Calculated properties

* HfAuIn (No. 216): GGA-PBEsol ΔH$_{f}$ -0.4 eV atom⁻¹
* Ag$_{2}$CoF$_{7}$ (No. 2): r2SCAN+U ΔH$_{f}$ -1.6 eV atom⁻¹
* La$_{2}$CuMnO$_{6}$ (No. 87): r²SCAN ΔH$_{f}$ -2.7 eV atom⁻¹
* MnFe(CN)$_{6}$ (No. 225): r²SCAN ΔH$_{f}$ 0.2 eV atom⁻¹
* Hf$_{5}$VTe$_{2}$ (No. 140): r2SCAN+rVV10 ΔH$_{f}$ -0.4 eV atom⁻¹
* LiCa$_{2}$Pt$_{2}$ (No. 71): r²SCAN ΔH$_{f}$ -0.9 eV atom⁻¹
* Rb2SiF6 (Fm-3m): r²SCAN ΔH$_{f}$ -3.4 eV atom⁻¹; vs expt.: formation enthalpy -2838 kJ/mol (single crystal, 298 K)
* Lu$_{11}$Ag$_{9}$F$_{42}$ (No. 174): HSE06 ΔH$_{f}$ -3.3 eV atom⁻¹
* CoIBr (No. 98): r2SCAN+U+rVV10 ΔH$_{f}$ -0.4 eV atom⁻¹
* RbPbPS$_{4}$ (No. 19): r²SCAN ΔH$_{f}$ -0.8 eV atom⁻¹
* Cs$_{2}$ZnNiO$_{4}$ (No. 82): r2SCAN+U ΔH$_{f}$ -1.2 eV atom⁻¹
* VS (No. 59): r2SCAN+rVV10 ΔH$_{f}$ -1.2 eV atom⁻¹; vs expt.: VS (phase not stated): formation enthalpy -188 kJ/mol, or -0.974 eV/atom (298 K)
* Mg5AsN2I (P4/mmm): GGA-PBE ΔH$_{f}$ -0.6 eV atom⁻¹
* MgBeO2 (Cmc21): HSE06 ΔH$_{f}$ -2.7 eV atom⁻¹
* LaRhPH (No. 109): r²SCAN ΔH$_{f}$ -1.1 eV atom⁻¹
* Na3Si5B36O12(BO3) (Cm): r2SCAN+rVV10 ΔH$_{f}$ -1.2 eV atom⁻¹
* Lu2HgF8 (Cmcm): HSE06 ΔH$_{f}$ -3.4 eV atom⁻¹
* K$_{5}$Mo$_{3}$Re$_{8}$O$_{31}$ (No. 38): r²SCAN ΔH$_{f}$ -1.9 eV atom⁻¹
* BaIr$_{2}$Zn$_{2}$B (No. 123): r²SCAN ΔH$_{f}$ -0.5 eV atom⁻¹
* La3LuO4Br4 (P4mm): HSE06 ΔH$_{f}$ -3.1 eV atom⁻¹
* AlB2-type HfB$_{2}$ (No. 191): r²SCAN ΔH$_{f}$ -1.1 eV atom⁻¹; vs expt.: formation enthalpy -336.1 kJ/mol
* LaTaO$_{4}$ (No. 141): r²SCAN ΔH$_{f}$ -3.4 eV atom⁻¹
* HoLuS$_{3}$ (No. 146): r2SCAN+rVV10 ΔH$_{f}$ -2.4 eV atom⁻¹
* KCuF$_{4}$ (No. 57): r2SCAN+rVV10 ΔH$_{f}$ -2.2 eV atom⁻¹